Formula	Symmetry	System	observed	Method	V/N [Å³/atom]
ordered Ge0.5Sn0.5S0.5Se0.5	Amm2	6 GPa	-	GGA-PBEsol	20.1
In2Te5	I4/m	-	In2Te5 (C2/c): volume 35.19 Å³/atom (diffraction)	PW91	35.9